Simulation summary

Formula; Space group; System; Theory; Result; measured
Co1 Ni4 Pd3; P4/mmm, No. 123; -; EAM (force field); "C44 80.28 GPa; Poisson's ratio ν_H in the Hill approximation 0.350; longitudinal sound speed in the polycrystalline material 4.686 km s⁻¹; transverse sound velocity v_t of the polycrystalline aggregate 2.248 km s⁻¹; Debye temperature Θ_D from the average sound velocity 323.2 K"; -
In1 Nb2 Rh2 Sb1; I4̄2d, No. 122; -; DFT-PBEsol; heat of formation -0.42 eV atom⁻¹; -
In8NAs7; R3; -; optPBE-vdW; V/N 25.6 Å^3/atom; -
O6 Se1 Y2; I4̄2m, No. 121; -1% equibiaxial strain in (110); hybrid DFT (HSE06); calculated electronic band gap 5.50 eV; -
S3 Se4 Zn7; Imm2, No. 44; -0.5% equibiaxial strain in (001); DFT-PBEsol; V/N 20.9 Å^3/atom; -
Pt2 Si4 Ti3; P3m1, No. 156; -; DFT (r2SCAN); "mass per unit volume 7.193 g/cm3; mean distance to the closest neighbouring atom 2.459 Å; a-axis lattice constant 3.529 Å; unit cell dimension c 13.83 Å; average first-shell bond length around the Ti site 2.702 Å"; -
Bi1 Te1; Fm3̄m, No. 225; -0.75% equibiaxial strain in (001); WC; V/N 32.3 Å^3/atom; unstrained Bi1 Te1 (Fm-3m): volume = 33.85 Å³/atom (diffraction)
Co5 Ir2 Ru3; P3m1, No. 156; -; PET-OMat-S (machine-learned potential); bulk modulus K 239 GPa; -
Ba2 Bi1 O6 Ta1; C2/m, No. 12; -; GW (G0W0@HSE06); calculated electronic band gap 3.84 eV; Ba2 Bi1 O6 Ta1 (R-3): band gap = 3.2 eV (film, 40 nm, optical absorption)
Ca2 Ga2 O5; Ima2, No. 46; -; DFT (r2SCAN); conduction-band effective mass 0.33 m₀; -
V6CO2; P-31m; -; mBEEF; heat of formation -1.07 eV atom⁻¹; -
Au5 Mg3 Pd1 Zn3; Imm2, No. 44; uniaxially strained by +0.5% along [100]; DFT-PBEsol; "density of states within about 0.4 eV of the Fermi energy 0.260 states/eV per atom; energy relative to the unstrained structure 0.197 meV per atom; uniaxial stress (tension positive) 0.344 GPa"; -
Cu2 Ge1 S2 Te2 Zn1; C2, No. 5; +2.4% equibiaxial strain in (001); hybrid DFT (HSE06); "calculated minimum direct energy gap 1.017 eV; energy relative to the unstrained structure 7.730 meV per atom; mean in-plane stress σ_∥ (positive = tensile) 2.200 GPa"; -
Mo2IrCo; P4/mmm; -; MACE-MPA-0 (machine-learned potential); bulk modulus K 295 GPa; -
Li2 Mg1 S6 Y3; C2/m, No. 12; shear strain of +1.5% between the [001] and [010] directions; DFT (r2SCAN); "density of states within about 0.4 eV of the Fermi energy 0.228 states/eV per atom; energy relative to the unstrained structure 0.522 meV per atom; shear stress component 0.559 GPa"; -
ordered Sn₀.₃₇₅Si₀.₆₂₅C; P3m1, No. 156; -; rev-vdW-DF2; density of states within about 0.4 eV of the Fermi energy 0.196 states/eV per atom; -
C₄H₁₆Cl₆N₂Pt; Immm, No. 71; uniaxially strained by -2.4% along [100], zero transverse strain; r²SCAN+D3(BJ); calculated minimum direct energy gap 2.399 eV; -
ordered Si₀.₅Ge₀.₅; P6̄m2, No. 187; -; DFT-PBEsol; "shear modulus (VRH average) 56.27 GPa; modulus of elasticity (Hill average) 137.2 GPa; C11 167.2 GPa; C12 46.13 GPa; C13 29.45 GPa"; -
In2 Pb1; Fm3̄m, No. 225; -; DFT (r2SCAN); average electron speed at the Fermi level 7.647 10⁵ m/s; -
Ni4 Pd1 Pt3; Pmm2, No. 25; -; AM05; "density of states within about 0.2 eV of the Fermi energy 1.636 states/eV per atom; electron spin polarization in an energy window around E_F -49.59 %; maximum atom-resolved spin moment 0.733 Bohr magnetons"; -
Mo4 Ni3 Ru3; P3m1, No. 156; -; DFT (r2SCAN); density of states within about 0.2 eV of the Fermi energy 1.192 states/eV per atom; -
ordered Cs₁.₅K₁.₅As; R3̄m, No. 166; -; DFT (r2SCAN); "a-axis lattice constant 7.181 Å; unit cell dimension c 27.80 Å; mass per unit volume 2.672 g/cm3; mean distance to the closest neighbouring atom 3.458 Å"; -
Al5 Rh4 Ti1; P4/mmm, No. 123; -; DFT-PBEsol; V/N 13.7 Å^3/atom; -
AuCl3; P21/c; at 1 GPa; PET-MAD-S 1.6+D3(BJ) (machine-learned potential); V/N 24.1 Å^3/atom; AuCl3 (P21/c) at ambient pressure: volume = 26.81 Å³/atom (diffraction)